First-principles data

crystal	space group	case	experiment	functional	cell volume per atom [Å³ per atom]
La4RuAg3	Pmm2	-	-	hybrid DFT (HSE06)	27.9
Zn2AlPN4	I-4	-	-	DFT-PBEsol	10.4
SrMgGe4	P6/mmm	-	-	PET-OMat-S (machine-learned potential)	22.1
ZrTiSe3Te	Cm	P = 1.5 GPa	-	rev-vdW-DF2	23.6
InGa3Al3P7	R3m	-	-	DFT (r2SCAN)	21.1
MnFeCoNi5	Amm2	-	-	hybrid DFT (HSE06)	11.5
K2BaIrO4	I-4m2	-2% biaxial strain in the (001) plane	-	hybrid DFT (HSE06)	17.3
Hf8Ni4As3P	Cm	-0.75% biaxial strain in the (001) plane	-	DFT (r2SCAN)	16.7
SrO	Pm-3m	-	SrO (Fm-3m): volume 17.18 Å³/atom (diffraction)	SCAN	15.0
C14H14N4O6	P-1	uniaxial strain ∥ [100]: -1.5%	unstrained C14H14N4O6 (P-1): volume 9.58 Å³/atom (150 K, diffraction)	r2SCAN+rVV10	8.5
Ir	-	+1.5% (110) biaxial strain	unstrained Ir (Fm-3m): volume 14.15 Å³/atom (diffraction)	MEAM (force field)	14.5
Pt2NiAl3	P4/mmm	-	-	optPBE-vdW	14.0
PbBPO5	P3121	P = 1.5 GPa	PbBPO5 (P3121) at ambient pressure: volume 11.55 Å³/atom (diffraction)	PET-MAD-S 1.6 (machine-learned potential)	11.7
CoPt4	I4/mmm	-	-	r2SCAN-L	14.8
Fe2Co4AlGa	P4/nmm	-	-	DFT-PBEsol	11.2
UCd2O5	C2/c	+1% biaxial strain in the (001) plane	-	DFT (r2SCAN)	14.7